Calculated properties

formula & symmetry & case & theory & volume per atom [Å3/atom] & observed \\
\hline
BaAlGe & P-6m2 & - & DFT-PBEsol & 27.7 & - \\
ZrSe2 & P21/c & - & PET-OMAD-S (machine-learned potential) & 22.4 & - \\
gallium aluminum phosphide Ga$_2$AlP$_3$ & P3m1, trigonal & +1% [0001] uniaxial strain & DFT-PBEsol & 20.3 & - \\
platinum silicide PtSi$_4$ & P4/nbm, tetragonal & - & DFT-PBE & 15.3 & - \\
YLuGa2O6 & I-42m & at 10 GPa & PET-MAD-S 1.6 (machine-learned potential) & 10.3 & - \\
matlockite-type BaFI & P4/nmm, tetragonal & - & DFT-PBEsol & 28.1 & volume = 28.74 Å³/atom (diffraction) \\
Y$_3$Si$_6$N$_{11}$ & P4bm, tetragonal & -2% [001] uniaxial strain & DFT-PBE & 11.9 & - \\
Cr-Fe-Ni compound CrFeNi$_2$ & Pmmm, orthorhombic & - & SevenNet-l3i5 (machine-learned potential) & 11.1 & - \\
chalcopyrite AlAgS$_2$ & - & - & DFT-PBE & 21.8 & volume = 20.80 Å³/atom (diffraction) \\
InGa3Al4N8 & Cm & +1.5% uniaxial strain along [001] & DFT-PBEsol & 11.5 & - \\
hexagonal GeSb4Te7 & P-3m1 & +2% biaxial strain in the (0001) plane & DFT (LDA) & 30.9 & - \\
lithium silver rhodium oxide LiAg$_3$Rh$_2$O$_6$ & C2/m, monoclinic & +3% [001] uniaxial strain & MACE-MPA-0 (machine-learned potential) & 13.0 & - \\
Hf3ZrO8 & P-42m & -2% uniaxial strain along [001] & PET-OMat-S+D3(BJ) (machine-learned potential) & 10.9 & - \\
barium titanium vanadium sulfide Ba$_2$TiVS$_6$ & P$\bar{3}$m1, trigonal & - & DFT-PBEsol & 21.3 & - \\
GeSiO4 & Pmn21 & - & MACE-MPA-0 (machine-learned potential) & 8.9 & - \\
ordered InP$_{0.375}$As$_{0.625}$ & Amm2, orthorhombic & - & DFT (LDA) & 26.6 & - \\